First-principles data

PBE0 predicts that NiO6Ta2 (space group No. 65) (remark: not the ground state) has a largest local spin magnetic moment μ_spin of 1.733 Bohr magnetons and a median ħω of optical transitions of 9.706 eV. Measurements on NiO6Ta2 (P42/mnm) find an ordered moment of 1.6 μB (for Ni, 1.5 K, neutron powder diffraction).
r2SCAN predicts that OScSi (space group No. 166) has a lowest photon energy hν with α ≥ 10 μm⁻¹ of 1.601 eV, a reflectivity R(λ = 589 nm) of 35.40 %, a n at 589 nm of 3.670, an extinction coefficient at 589 nm of 0.957, a n at 193 nm of 1.819 and an extinction coefficient at 193 nm of 1.842.
HSE12s gives ZnTe (space group R-3m) a computed energy gap of 1.7 eV. Experiment gives ZnTe (F-43m) a band gap of 2.28 eV (298 K).
LDA predicts that AgCu2In5 (space group No. 8) (-2.4% biaxial strain in the (001) plane) has a computed energy gap of 0.0 eV.
TASK predicts that COTe (space group R3m) (+1% uniaxial strain along [11-20]) (remark: doubtful) has an electron effective mass of 1.74 m_0.
evGW@r²SCAN gives AgBa2F2LiTe2 (space group No. 115) (+6.75% shear strain between [001] and [100]) a computed smallest direct gap of 3.666 eV and a median ħω of optical transitions of 6.627 eV.
HSE06 predicts that Cd2MgTe3 (space group No. 21) (C222 order with 13% unlike pairs) (remark: doubtful: it includes the strain energy of another functional's geometry) has an energy per atom referenced to the C2 atomic arrangement of -0.246 meV per atom.
rVV10 predicts that SbSeSn2Te2 (space group No. 6) has a density of states N(E) averaged over approximately EF ± 0.4 eV of 0.277 states/eV per atom, a Voigt–Reuss–Hill shear modulus of 10.17 GPa, a Hill Young's modulus EH of 26.55 GPa and a Poisson's ratio from the Hill-averaged bulk and shear moduli of 0.305.
PBEsol gives ordered Ta1.5Nb0.5O5 (space group No. 8) (+0.8% biaxial strain in the (001) plane) (remark: doubtful) an electron effective mass of 0.42 m_0.
HSEsol gives AlCr2O6Y (space group No. 146) a computed energy gap of 4.1 eV.
HISS predicts that ordered GaP0.5Sb0.5 (space group No. 156) has a computed smallest direct gap of 0.331 eV.
WC gives Ag5O4SbSe (space group No. 129) a density of states N(E) averaged over approximately EF ± 0.4 eV of 0.128 states/eV per atom.
TASK gives Al3As2BSb2 (space group No. 35) a computed energy gap of 0.4 eV.
EV93 gives PtTa2O6 (space group P42/mnm) (remark: doubtful: a missing or small moment may come from starting with too little spin, or none) a density of states N(E) averaged over approximately EF ± 0.4 eV of 0.440 states/eV per atom.
HSE06 gives CuMnO2 (space group P-1) (-2% uniaxial strain along [100]) a length of lattice vector a of 2.822 Å, a b lattice parameter of 3.182 Å, a c lattice constant of 5.916 Å, a calculated density of 5.409 g/cm^3, a mean distance to the closest neighbouring atom of 1.860 Å and a shortest Mn nearest-neighbour distance of 1.906 Å. As measured, CuMnO2 (P-1) has a = 2.88 Å (2 K, neutron powder diffraction, on the paper's own axes). As measured, unstrained CuMnO2 (crednerite, C2/m) has a density of 5.3 g/cm³.
PBEsol predicts that La4N5Zr (space group No. 87) has a bulk modulus K of 144 GPa.
HSE06 gives ordered AgCNTe0.75S0.25 (space group No. 6) a lowest photon energy hν with α ≥ 10 μm⁻¹ of 3.457 eV, a reflectivity R(λ = 589 nm) of 14.66 %, a n at 589 nm of 2.241, a n at 193 nm of 1.620 and an extinction coefficient at 193 nm of 1.395.
mBEEF gives GaLi2Pt2 (space group No. 71) a density of states N(E) averaged over approximately EF ± 0.2 eV of 0.224 states/eV per atom.
evGW0@r²SCAN gives AgLiP2Sr2 (space group No. 38) a computed energy gap of 1.1 eV.
PBEsol predicts that TiCuFeAl (space group F-43m) has a heat of formation of -0.3 eV/atom.
MACE-MPA-0 (machine-learned potential) predicts that Ag4LiZn4 (space group No. 139) has a bulk modulus K of 70 GPa.
SevenNet-l3i5 (machine-learned potential) gives Cu2ZnGeTe4 (space group Aem2) a transverse sound velocity vt of the polycrystalline aggregate of 1.643 km/s and a Debye temperature ΘD from the average sound velocity of 180.5 K.
PET-OMAD-S (machine-learned potential) predicts that Ti3TaC2N2 (space group R-3m) has a lowest zone-centre optic mode frequency (negative when imaginary) of 128.5 cm⁻¹.
PBEsol predicts that Mg3ZnSe3Te (space group Pmm2) has a bulk modulus K of 48 GPa.
HSE06 predicts that AlCoFe (space group No. 107) has a magnetic moment of 1.4 μB/atom.
r2SCAN gives AlCoPtTi (space group No. 51) a distance from Pt to its farthest first-shell neighbor of 2.876 Å.
r2SCAN gives B2S4Sr (space group No. 87) a computed energy gap of 3.2 eV.
PBEsol predicts that Fe3Pb2 (space group R-3m) (on the lattice of Fe3Sn2) has a density of states N(E) averaged over approximately EF ± 0.2 eV of 0.552 states/eV per atom, a spin polarization near the Fermi level of 17.14 % and a largest local spin magnetic moment μ_spin of 2.117 Bohr magnetons.
PBEsol gives ordered Pb2MgSe2.5Te0.5 (space group No. 164) (on the lattice of Pb4Cd2Se5Te) a computed energy gap of 0.3 eV.
vdW-DF-cx gives Fe4GaIr2Si (space group No. 115) a computed energy gap of 0.0 eV.
B3LYP gives rutile O2Sn (space group No. 136) (+3% biaxial strain in the (100) plane) a computed smallest direct gap of 2.807 eV. Measurements on unstrained O2Sn (P42/mnm) find a band gap of 3.6 eV (300 K, optical).
PBEsol predicts that Ga2Se7Si2 (space group No. 12) has a heat of formation of -0.2 eV/atom.